Simulation summary

We ran r2SCAN meta-GGA on BaCuB2O5 (C2, #5) and found that its formation energy is -2.41 eV/atom.
When VRhSb (Pnma, #62) is calculated with r2SCAN meta-GGA, the V/N is 17.3 Å³ per atom.
When the −1% strained F–Si–CH2–Si(NH)–F dimer structure is calculated with r2SCAN ΔSCF with a full core hole, the N 1s core-level shift is -0.77 eV and the Si 2p binding energy shift of the left atom is 1.35 eV.
When the (100) surface of NiAsSe (P213) (no spin) is calculated with r2SCAN meta-GGA, the surface energy σ is 0.53 J m⁻².
We ran our DFT code (PBEsol) on Si: the Si(001) surface with 2 Br and 1 H added, and 2 Si removed, structure 7f1b06 and found that its energy relative to the starting structure is 0.40 eV.
We ran r2SCAN meta-GGA on Rh2O3(II) and found that its bulk modulus is 263 GPa.
When the YCuPb (100) surface (F-43m, #216) is calculated with RPBE, the C adsorption energy (RPBE) is 3.24 eV.
When Mg2Ir2Al (I4/mmm) is calculated with r2SCAN meta-GGA, the V/N is 15.3 Å³ per atom.
When LuPt2Si2 (C2/m) is calculated with DFT (PBEsol), the V/N is 16.8 Å³ per atom. When LuPt2Si2 (I4/mmm) is measured, the volume is 16.67 Å³/atom (diffraction).
We ran the learned potential PET-MAD, at its own relaxed structure and not DFT's on Ba2ThC6 (C2/c, #15) and found that its mean atomic volume of the MLFF-optimized structure is 19.80 Å³ per atom, its ML-potential energy of formation for structures optimised with the same potential is -0.202 eV/atom and its energy relative to competing phases from a machine-learning potential at its own optimized geometries is 15 meV/atom.
We ran r2SCAN+rVV10 on Pb3Cu2Si2S8 (C2, #5) and found that its ρ is 5.11 g/cm^3, its E_hull (compound itself excluded from the hull) is 76 meV/atom and its crystal binding energy relative to isolated atoms is 4.03 eV/atom.
We ran r2SCAN with spin-orbit coupling on Rb2Ba2Te3 (I2_13, #199) and found that its VB-edge spin splitting Δv from r2SCAN is 1 meV, its CB-edge spin splitting Δc from r2SCAN is 1 meV and its ΔE_valley (VBM, r2SCAN) is 0.000 meV.
We ran HSE06 hybrid DFT on Pr2Ti2O5S2 (I4/mmm) and found that its formation energy is -3.03 eV/atom.
When Hf6SiBr12 (R-3, #148) is calculated with r2SCAN+rVV10, the ρ is 6.80 g/cm^3 and the crystal binding energy relative to isolated atoms is 4.59 eV/atom.
We ran r2SCAN+rVV10 on Zn2SiSe4 (I-4, #82) and found that its V/N is 22.8 Å³ per atom.
We ran r2SCAN meta-GGA on Gd3YO6 (R-3, #148) and found that its formation energy is -3.74 eV/atom.
When the InOF (001) surface (Fddd, #70) is calculated with r2SCAN meta-GGA, the surface energy σ is 1.14 J m⁻².
When ZrAsTe (Immm, #71) is calculated with r2SCAN+rVV10, the formation energy is -1.04 eV/atom.
We ran r2SCAN+rVV10 on Sr3SnSe4 (I4132) and found that its formation energy is -1.87 eV/atom.
We ran r2SCAN meta-GGA on Ca2SmIr2 (C2/m, #12) and found that its ρ is 8.10 g/cm^3 and its electronic density of states at the Fermi level N(EF) is 0.482 per eV per atom.
When Li2Mg2AlP3 (Imm2, #44) is calculated with r2SCAN meta-GGA, the ρ is 2.03 g/cm^3, the E_hull (compound itself excluded from the hull) is 27 meV/atom and the crystal binding energy relative to isolated atoms is 3.38 eV/atom.
We ran r2SCAN meta-GGA on C14 Laves phase YRe2 and found that its calculated electronic band gap is 0.00 eV. Experimentally, it has a band gap of 0 eV (C14, a metal, no gap).
We ran VASP (PBE, rigid bands) on H|Ge1Si1|H at −3% strain with 21×10¹² holes per cm² and found that its electric-field-induced band gap shift is 62 meV, its gate voltage Vg is -1.13 V and its CET is 1.67 nm.
We ran r2SCAN meta-GGA on the Pt5Si2 (311) surface (C2/c, #15) and found that its surface energy σ is 1.49 J m⁻².
When ordered Hg0.5Cd0.5O (P6_3/mmc, #194) is calculated with r2SCAN+rVV10, the V/N is 16.1 Å³ per atom. Experimentally, Hg0.5Cd0.5O (C2/m) has a volume of 15.04 Å³/atom (diffraction).
When a layer of silicon 32 nm thick, doped with 4×10²⁰ cm⁻³ phosphorus on a substrate with 4×10¹⁸ cm⁻³ indium and annealed at 1200 °C for 0.001 s is calculated with VASP (LDA), the extent of dopant drive-in is 2.76 nm, the Rs is 159 Ω/sq, the dopant profile abruptness at the junction is 0.619 nm/decade and the surface concentration of electrically active dopant is 33.3 10¹⁹ cm⁻³.
We ran r2SCAN meta-GGA on Ca3O2(CN2) (P-3m1, #164) and found that its magnetic moment is 0.00 Bohr magnetons per atom.
We ran HSE06 hybrid DFT on SrSiAs2 (I-42d, #122) and found that its calculated electronic band gap is 1.41 eV.
We ran r2SCAN+rVV10 on BaC6 (P6_3/mmc, #194) and found that its calculated electronic band gap is 0.00 eV. Measurements on it find a band gap of 0 eV (a metal, no gap).
We ran r2SCAN meta-GGA on He_i in Ti3N4 (C2/c, #15) and found that its Eb of one added He atom is -0.96 eV, its volume occupied by a single inserted He atom is 3.2 Å^3 and its M_tot(host cell + one He atom) − M_tot(host cell) is 0.00 Bohr magnetons.
When Ba2ZnCl6 (P21) (ion: Mn2+) is calculated with a hybrid's calculation of manganese's light (HSE06 ΔSCF on r2SCAN+U's structure, scaled to measurement), the photon energy of Mn(II) emission is 1.86 eV.
We ran r2SCAN meta-GGA on KHF2 (Pnnm, #58) and found that its ρ is 2.02 g/cm^3, its E_hull (compound itself excluded from the hull) is 16 meV/atom and its crystal binding energy relative to isolated atoms is 3.65 eV/atom. As measured, KHF2 (α, I4/mcm) has a density of 2.37 g/cm³ (relative density).